Calculated properties

crystal, space group, case, method, remark, result, experiment
ordered CuGaTe0.5S1.5, "C2, #5", -, HSE12s, -, polycrystalline longitudinal sound velocity 4.810 km s⁻¹; transverse wave speed cT in a polycrystalline solid 2.624 km s⁻¹; Debye temperature ΘD from the average sound velocity 315.8 K, -
α-silicon nitride, "P31c, #159", "[0001], [11-20] shear strain component = +2.25%", PBEsol, -, E_strain 2.045 meV atom⁻¹; shear stress τ 2.772 GPa, -
Ni4AuAl3, "P4/mmm, #123", -, r2SCAN, -, ΔEf -0.50 eV atom⁻¹, -
ordered In0.25Ga0.75As0.5Sb0.5, "Pm, #6", -, HSE06, -, CBM effective mass 0.04 m0, -
ordered Sr0.5Ca0.5Mg2ZnSn, "Amm2, #38", -, BEEF-vdW, -, mean atomic volume 26.0 A^3/atom, -
Ag, Fm-3m, +1% uniaxial strain along [110], SCC-DFTB (tight binding), -, mean atomic volume 19.3 A^3/atom, "unstrained Ag (Fm-3m): volume = 17.05 Å³/atom (293 K, diffraction)"
Ba2SrCaS4, P2/m, -, LDA, doubtful: it includes the strain energy of another functional's geometry, ΔEf -2.23 eV atom⁻¹, -
In4NAs3, P3m1, at 6 GPa, HSE06, -, mean atomic volume 23.1 A^3/atom, -
ordered AlP0.4As0.4Sb0.2, "I-4m2, #119", -, r2SCAN, -, hole effective mass (harmonic mean over directions) 0.405 m0, -
Zn3S2Se, "Immm, #71", -, HSE06, -, mean atomic volume 17.2 A^3/atom, -
Zr3S2Se4, "P3m1, #156", -, HSE06+D3(BJ), -, "calculated direct gap Eg,dir 1.717 eV", -
LuInOSe2, "P4/nmm, #129", -, r2SCAN, without LO-TO splitting, top zone-centre optical mode 515 1/cm, -